revPBE run on MgAl2O4 spinel in Fd-3m (remark: the highest polar mode's) finished: zone-center TO phonon frequency = 632 cm⁻¹
PBEsol-1/2 run on Sr₄V₂O₄(Se₂O₅)(SeO₃)₄ in Fdd2, on the r2SCAN structure finished: calculated E_g = 3.00 eV [experiment: band gap = 2.66 eV (powder, UV-vis diffuse reflectance)]
SCAN run on perovskite KZnF₃ in Pm3̄m finished: formation energy per atom = -2.83 eV atom⁻¹
RPA run on cubic Laves phase ScIr₂, on the r2SCAN structure finished: binding energy per atom relative to free atoms = 6.87 eV atom⁻¹